Simulation summary

compound; space group; system; theory; remark; result; experiment
AlLu₂Si₂; Immm; -; PBE; -; "shear modulus 59.8 GPa; Young's modulus 148 GPa"; -
CdCN2; R-3m; -; r²SCAN; -; "density 4.80 g/cm³; energy above competing phases -12 meV/atom; cohesive energy 4.58 eV/atom"; -
LiOH·H₂O; Cmc2₁; -; r²SCAN+D4; -; net moment 0.0 μB per atom; -
Ag₃TlTe₂; C2/m; -; PBE; -; net moment 0.0 μB per atom; -
AlZrGe; Cmcm; -; r²SCAN; -; volume 18 Å³ per atom; -
strontium gallium tantalate; I4/m; -; r²SCANh; -; "calculated least direct gap 5.51 eV; density 7.12 g/cm³; energy above competing phases -37 meV/atom"; -
Fe₂SeS₃; Pc; -; HSE06; -; calculated least direct gap 1.91 eV; -
MnRuO4; P21/c; -; r²SCAN+U; -; energy above competing phases -5 meV/atom; -
CH₃PCl₃; P1; -; r²SCAN+D4; -; "density 1.54 g/cm³; energy above competing phases 27 meV/atom"; -
Hf3Zr2PtSb3; P63/mcm; -; r²SCAN+rVV10; -; "density 11.41 g/cm³; cohesive energy 5.98 eV/atom; states at Fermi level 0.565 per eV per atom"; -
Fe₂Co₃Ca₃O₁₂; Ia3̄d; transition: Curie; r²SCAN+U linear response; probably too high; magnon bandwidth by linear response 215 meV; -
MgPbRb₂Br₆; C2/m; gap: HSE06, wavelength: 589, thickness: 500; r²SCAN with independent particles and HSE06's gap; -; electronic permittivity by independent particles 3.63; -
CoMnSi₂; P2₁; -; r²SCAN; -; energy of formation -0.4 eV per atom; -
Al₄Sc₂LuGd; P4/mmm; -; r²SCAN; -; bulk modulus 73 GPa; -
Li2ThRe2O7; I4/mmm; -; r²SCAN; -; volume 12 Å³ per atom; -
terbium chromate(V); P2₁/c; -; r²SCAN+U; "4f moments left out; the magnetic order is undecided"; "largest atomic moment 0.83 μB; magnetisation 0.16 T; lead of parallel spins over the best other order 0.0 meV per magnetic atom"; TbCrO4 (I41/a): ordered moment = 8.97 μB (for Tb, at 2 K, by neutron diffraction, on a powder)
NiZnGe; Pnma; -; r²SCAN; -; "shear modulus 50 GPa; Young's modulus 133 GPa"; -
Zn₄KSbAs₂; P4/mmm; -; r²SCAN; -; "density 5.12 g/cm³; cohesive energy 2.19 eV/atom"; -
La2NiPtO6; P21/c; -; r²SCAN+rVV10; -; "largest atomic moment 1.57 μB; magnetisation 0.00 T; lead of parallel spins over the best other order -7 meV per magnetic atom"; -
VMnLiO₅; P1̄; -; PBEsol; -; "largest atomic moment 2.10 μB; magnetisation 0.00 T; lead of parallel spins over the best other order -108 meV per magnetic atom"; -
potassium peroxide; P6̄2m; -; PBE; -; energy of formation -1.0 eV per atom; K2O2 (Cmce): formation enthalpy = -494.1 kJ/mol, or -1.28 eV/atom (298.15 K)
SnInPd₂Rh₂Mn₂; R3̄m; -; r²SCAN; -; volume 16 Å³ per atom; -
Sm2Mo2O7; I41/a; -; a test of r²SCAN+U's magnetic order (no splitting calculated); -; mean altermagnetic splitting in HSE06 0.000 eV; -
MgPr₂Ge₂; P4/mbm; -; PBE; -; volume 25 Å³ per atom; volume = 24.42 Å³/atom (diffraction)